With DFT (PBEsol), we obtain for TaV2WO8 in #35 (remark: not the ground state) an average DOS within approximately ±0.4 eV of the Fermi level of 0.387 states/eV per atom and a spin polarization around the Fermi energy of 21.19 %.
With DFT (PBEsol), we obtain for FeGe2 in #69 (+2% biaxial strain in the (110) plane) (remark: doubtful: the run may have ended in a false, metastable or unconverged electronic or spin state) an average DOS within approximately ±0.4 eV of the Fermi level of 0.507 states/eV per atom and a largest on-site spin moment of 1.315 μ_B. When unstrained FeGe2 (I4/mcm) is measured, the ordered moment is 1 μB (for Fe, 4.2 K, approximate).
Calculations on Al3Ga3N4As2 in Amm2 with DFT (r2SCAN) yield an average DOS within approximately ±0.4 eV of the Fermi level of 0.212 states/eV per atom.
Calculations on TaWCN in #157 with DFT (r2SCAN) yield an average DOS within approximately ±0.4 eV of the Fermi level of 0.091 states/eV per atom.
With DFT (PBE), we obtain for Ti3VO8 in #115 (+1.6% uniaxial strain along [001]) (remark: doubtful) an average DOS within approximately ±0.4 eV of the Fermi level of 0.242 states/eV per atom and a spin polarization around the Fermi energy of 89.07 %.
With DFT (PBE), we obtain for Pd3Bi2Se2 in #12 an average DOS within approximately ±0.4 eV of the Fermi level of 0.341 states/eV per atom.
With DFT (LDA), we obtain for Ca2RuO4 in Cmce an average DOS within approximately ±0.4 eV of the Fermi level of 0.475 states/eV per atom, a spin polarization around the Fermi energy of -13.32 % and a largest on-site spin moment of 0.723 μ_B. As measured, Ca2RuO4 (S-Pbca (insulating)) has an ordered moment of 1.3 μB (for Ru, neutron powder diffraction).
Calculations on MnFeCo2Pt2Ni2 in P4/mmm (-1.2% biaxial strain in the (001) plane) with DFT (r2SCAN) yield an average DOS within approximately ±0.4 eV of the Fermi level of 0.706 states/eV per atom, a spin polarization around the Fermi energy of -48.34 % and a largest on-site spin moment of 3.646 μ_B.
With DFT (r2SCAN), we obtain for TaNbN2 in P-6m2 (P-6m2 order with 62% unlike pairs) an average DOS within approximately ±0.4 eV of the Fermi level of 0.067 states/eV per atom.
Calculations on CdSe in #225 (started as rocksalt) with PBE+D3(BJ) (remark: doubtful) yield an average DOS within approximately ±0.4 eV of the Fermi level of 0.164 states/eV per atom.
With rev-vdW-DF2, we obtain for Pt4S3Se5 in P3m1 (-2.4% biaxial strain in the (0001) plane) an average DOS within approximately ±0.4 eV of the Fermi level of 0.192 states/eV per atom, a total energy per atom referenced to zero strain of 11.44 meV/atom and an avg. in-plane stress (+ = tension) of -3.847 GPa.
Calculations on TiPtS4 in C2/m (at 3 GPa) with DFT (LDA) yield an average DOS within approximately ±0.4 eV of the Fermi level of 0.443 states/eV per atom.
With optB86b-vdW, we obtain for FeCl2 in #12 (on the lattice of MnCl2) (remark: doubtful) an average DOS within approximately ±0.4 eV of the Fermi level of 0.976 states/eV per atom.
Calculations on W3MoB8 in #156 with DFT (LDA) yield an average DOS within approximately ±0.4 eV of the Fermi level of 0.281 states/eV per atom.
Calculations on HfNb3Si4 in #59 with DFT (PBEsol) yield an average DOS within approximately ±0.4 eV of the Fermi level of 0.486 states/eV per atom.
Calculations on HfTiSi2 in Pmm2 with DFT (r2SCAN) yield an average DOS within approximately ±0.4 eV of the Fermi level of 0.426 states/eV per atom.
With DFT (PBE), we obtain for Mg14ZnAl in #38 an average DOS within approximately ±0.4 eV of the Fermi level of 0.375 states/eV per atom.
Calculations on ZrWTe4 in #7 with PW91 yield an average DOS within approximately ±0.4 eV of the Fermi level of 0.600 states/eV per atom.
With DFT (PBEsol), we obtain for Pd2TeSe3 in #4 (+0.5% uniaxial strain along [001]) an average DOS within approximately ±0.4 eV of the Fermi level of 0.562 states/eV per atom, a total energy per atom referenced to zero strain of 0.082 meV/atom and a uniaxial stress (tension positive) of 0.288 GPa.
With DFT (PBEsol), we obtain for cubic PdSe2 (-0.75% biaxial strain in the (110) plane) an average DOS within approximately ±0.4 eV of the Fermi level of 0.577 states/eV per atom, a total energy per atom referenced to zero strain of 0.825 meV/atom and an avg. in-plane stress (+ = tension) of -0.905 GPa.
Calculations on Fe2PtNi9 in #123 with WC yield an average DOS within approximately ±0.4 eV of the Fermi level of 1.063 states/eV per atom, a spin polarization around the Fermi energy of -49.45 % and a largest on-site spin moment of 2.813 μ_B.
Calculations on HfZr3Se8 in #65 with DFT (r2SCAN) yield an average DOS within approximately ±0.4 eV of the Fermi level of 0.463 states/eV per atom.
With DFT (PBEsol), we obtain for WMo2N3 in #194 (-2.4% biaxial strain in the (0001) plane) an average DOS within approximately ±0.4 eV of the Fermi level of 0.464 states/eV per atom, a total energy per atom referenced to zero strain of 28.10 meV/atom and an avg. in-plane stress (+ = tension) of -19.39 GPa.
Calculations on Co2RhNiP2 in #189 with DFT (r2SCAN) (remark: doubtful) yield an average DOS within approximately ±0.4 eV of the Fermi level of 0.600 states/eV per atom and a spin polarization around the Fermi energy of -60.55 %.
Calculations on RuV2WO10 in #31 (+3% biaxial strain in the (001) plane) with DFT (PBE) (remark: doubtful: the average over energy may be far from the value at the Fermi level itself, and can even change the other way) yield an average DOS within approximately ±0.4 eV of the Fermi level of 0.289 states/eV per atom.
With DFT (PBEsol), we obtain for V2NbMoO8 in #65 an average DOS within approximately ±0.4 eV of the Fermi level of 0.504 states/eV per atom, a spin polarization around the Fermi energy of 40.74 % and a largest on-site spin moment of 1.281 μ_B.
Calculations on Sb2Te in #64 (at 6 GPa) with DFT (PBEsol) yield an average DOS within approximately ±0.4 eV of the Fermi level of 0.419 states/eV per atom.
With PBE+D3(BJ), we obtain for Ca2In in #62 an average DOS within approximately ±0.4 eV of the Fermi level of 0.778 states/eV per atom.
With revPBE, we obtain for NbO2 in Pa-3 an average DOS within approximately ±0.4 eV of the Fermi level of 0.764 states/eV per atom.
With DFT (PBEsol), we obtain for Sr2Pt5Zn5 in Amm2 an average DOS within approximately ±0.4 eV of the Fermi level of 0.383 states/eV per atom.
With DFT (PBE), we obtain for SrCaPt10 in #191 an average DOS within approximately ±0.4 eV of the Fermi level of 0.711 states/eV per atom.
With r2SCAN+SOC, we obtain for Li4GaBSb2 in #166 (at 6 GPa) an average DOS within approximately ±0.4 eV of the Fermi level of 0.207 states/eV per atom.